DFT results

| crystal | space group | system | method | remark | result | experiment |
|---|---|---|---|---|---|---|
| In3Au5O4 | C2/m, No. 12 | - | PBE | - | c-axis lattice parameter 6.257 Å; D_calc 9.621 g/cc; mean NN distance 2.142 Å; angle between the a and c axes of the conventional cell 112.9 degrees | - |
| In2Ga6Se5S3 | P3m1, No. 156 | -0.75% (0001) biaxial strain | r2SCAN+D3(BJ) | doubtful | c-axis lattice parameter 32.34 Å | - |
| Y2Sc3N5 | R-3m, No. 166 | -1.5% (10-10) biaxial strain | PBEsol | - | c-axis lattice parameter 39.48 Å; D_calc 5.235 g/cc; mean NN distance 2.270 Å; minimum first-shell coordination distance d_min of N 2.249 Å; distance from nitrogen to the furthest atom in its first coordination sphere 2.367 Å; perpendicular strain ε⊥ along the (10-10) normal 0.801 % | - |
| BaHgF4 | R-3m, No. 166 | - | PBEsol | doubtful | c-axis lattice parameter 19.99 Å | - |
| HfTiN2 | P-6m2, No. 187 | -3% (10-10) biaxial strain | PBEsol | - | c-axis lattice parameter 5.381 Å; D_calc 10.36 g/cc; mean NN distance 2.145 Å; minimum first-shell coordination distance d_min of N 2.123 Å; distance from nitrogen to the furthest atom in its first coordination sphere 2.213 Å; perpendicular strain ε⊥ along the (10-10) normal 1.646 % | - |
| CaLaScO4 | I4mm | - | r²SCAN | doubtful: two programs disagree under PBEsol | c-axis lattice parameter 11.73 Å | - |
| Mo3InTe3 | P63/m | -0.5% biaxial strain in the (11-20) plane | PBEsol | - | c-axis lattice parameter 4.540 Å; D_calc 7.636 g/cc; mean NN distance 2.826 Å; minimum first-shell coordination distance d_min of Te 2.801 Å; distance from tellurium to the furthest atom in its first coordination sphere 2.848 Å; perpendicular strain ε⊥ along the (11-20) normal 0.515 % | unstrained Mo3InTe3 (Tl2Mo6Se6 type, P63/m): a = 9.326, c = 4.59 Å (powder, X-ray diffraction) |
| LiBeAs | P4/nmm | +2% uniaxial strain along [100] | LDA | - | c-axis lattice parameter 6.042 Å; D_calc 3.613 g/cc; mean NN distance 2.391 Å; minimum first-shell coordination distance d_min of As 2.292 Å; distance from arsenic to the furthest atom in its first coordination sphere 2.322 Å; mean lateral strain ε_lat -0.223 % | unstrained LiBeAs (P4/nmm): a = 3.749, c = 6.219 Å (X-ray diffraction); unstrained LiBeAs (ZrSiS type, P4/nmm): density 3.41 g/cm³ (single crystal) |